With r2SCAN + SOC, we obtain for grumiplucite (Bi₂HgS₄) a SOC-corrected r2SCAN band gap of 1.00 eV. In experiments on Bi2HgS4 (C2/m), the band gap is 1.41 eV (powder, diffuse reflectance).